DFT results

crystal & space group & theory & calculated bandgap energy [eV] & measured \\
\hline
Nb$_2$Cu$_3$O$_8$ & P$\bar{1}$ & HSE06 & 3.31 & Nb2Cu3O8 (P-1): band gap = 2.5 eV (film, 145 nm, 295 K, UV-vis absorption edge) \\